## In2N5Sc2Y [Cm], biaxially strained by -2% in the (001) plane
GGA-PBE results
average volume per atom: 12.5 A^3/atom

## MoNiP2 [P6_3/mmc], -1.2% uniaxial deformation along [0001]
GGA-PBE results
average volume per atom: 13.5 A^3/atom

## HfO2 [P4_2/nmc], +2% uniaxial deformation along [001]
GGA-PBEsol results
strain energy: 3.766 meV atom⁻¹
stress along the uniaxial loading direction (positive for tension): 5.780 GPa

## ordered TaZr0.5Ti0.5O4 [Pmm2]
RPBE+U results
computed electronic band gap: 0.00 eV

## Hf2NbO8Zr [Pmm2], under uniaxial strain of +1.5% in the [100] direction, other dimensions fixed
LDA results
remark: doubtful
electronic DOS in a window of about ±0.4 eV centered on the Fermi energy: 0.256 states/eV per atom

## NaAg2 [Fd-3m]
GGA-PBEsol results
Poisson's ratio (Voigt–Reuss–Hill average): 0.292
longitudinal acoustic velocity (polycrystalline average): 3.819 km s⁻¹
transverse elastic wave velocity in the polycrystal: 2.070 km s⁻¹
Debye temperature (elastic): 252.8 K
lab value: Debye temperature 233 K (polycrystal, calorimetric, low-temperature heat capacity)

## AgCuRu [I4mm], +1.5% equibiaxial strain in (110), other strain components zero
WC results
electronic DOS in a window of about ±0.2 eV centered on the Fermi energy: 0.919 states/eV per atom
average vF: 3.849 10⁵ m/s

## AuPdSn8 [C222], under uniaxial strain of +3% in the [010] direction, other dimensions fixed
LDA results
mean nearest-neighbor separation: 2.792 Å
distance from palladium to the closest atom in its first coordination shell: 2.782 Å
distance from Pd to its farthest first-shell neighbor: 2.787 Å

## Cu2IN [I-4m2]
GGA-PBE results
average volume per atom: 20.9 A^3/atom

## H2O [P4_2nm], +1.2% uniaxial deformation along [001]
GLLB-SC results
conduction-band effective mass: 0.51 m0

## ordered PbS0.5Se0.5 [R-3m], pressure: 3 GPa
PET-OMat-S (machine-learned potential) results
remark: without LO-TO splitting
top zone-centre optical mode: 196 1/cm

## CoCu [R-3m]
GGA-PBEsol results
magnetic moment: 0.78 μB/atom

## ordered Si0.5Sn0.5 [P6_3/mmc]
optB88-vdW results
remark: doubtful: it includes the strain energy of another functional's geometry
formation energy from the elements: 0.41 eV atom⁻¹

## Ge7Si4Sn3 [R3m], R3m site ordering, fraction of unlike pairs = 29%
GFN1-xTB (tight binding) results
Voigt–Reuss–Hill shear modulus: 28.41 GPa
E_Hill: 74.59 GPa
elastic tensor component C11: 105.8 GPa
elastic tensor component C12: 47.23 GPa
elastic tensor component C13: 42.43 GPa
elastic tensor component C33: 122.9 GPa

## cubic BaTiO3 [Pm-3m], at 2 GPa
TPSS results
computed minimum direct energy gap: 2.106 eV
lab value: BaTiO3 (Pm-3m) at ambient pressure: band gap 3.41 eV (thermal gap from high-temperature equilibrium conductivity (above 600 C), conductivity minimum vs PO2)

## nickeline (AsNi) [P6_3/mmc], biaxially strained by -1.6% in the (0001) plane
SevenNet-0 (machine-learned potential) results
strain energy: 4.474 meV atom⁻¹
direction-averaged in-plane stress σip (positive for tension): -3.096 GPa

## Si2CO6 [C222]
GGA-PBE results
conduction-band effective mass: 0.55 m0

## ordered Hg0.5Zn0.5O [P3m1], pressure: 10 GPa
PET-OMat-S (machine-learned potential) results
average volume per atom: 13.7 A^3/atom

## Ta2O5 [Cmmm]
WC results
remark: doubtful: it includes the strain energy of another functional's geometry
formation energy from the elements: -2.85 eV atom⁻¹
lab value: Ta2O5 (phase not stated): formation enthalpy -2100 kJ/mol, or -3.1 eV/atom (298 K)

## hcp Cu [P6_3/mmc], biaxially strained by +1.6% in the (0001) plane
PBE+D3(BJ) results
electronic DOS in a window of about ±0.2 eV centered on the Fermi energy: 0.321 states/eV per atom
average vF: 9.937 10⁵ m/s
strain energy: 4.935 meV atom⁻¹

## δ-NTi
GGA-PBEsol results
electronic DOS in a window of about ±0.2 eV centered on the Fermi energy: 0.401 states/eV per atom
average vF: 7.371 10⁵ m/s
Voigt–Reuss–Hill shear modulus: 200.7 GPa
E_Hill: 492.8 GPa
elastic tensor component C11: 643.1 GPa
elastic tensor component C12: 131.0 GPa
lab value: shear modulus 192 GPa (cubic), Young's modulus 450 GPa (298 K), C11 625 GPa (cubic), C12 165 GPa (cubic)

## ordered SnCd2Se1.5Te1.5 [Cm]
GGA-PBEsol results
density ρ: 6.970 g/cm³
mean nearest-neighbor separation: 2.845 Å
cell parameter a: 7.266 Å
b lattice parameter: 12.57 Å
c-axis length: 7.224 Å
angle between the a and c axes of the conventional cell: 109.3 degrees

## ordered W0.125Mo0.875N [P-6m2], under uniaxial strain of -3% in the [1-100] direction, other dimensions fixed
GGA-PBEsol results
mean nearest-neighbor separation: 2.116 Å
distance from molybdenum to the closest atom in its first coordination shell: 2.101 Å
distance from Mo to its farthest first-shell neighbor: 2.208 Å

## ordered In0.5Ga0.5Se [P-3m1], biaxially strained by +1.2% in the (0001) plane
LDA results
average volume per atom: 26.0 A^3/atom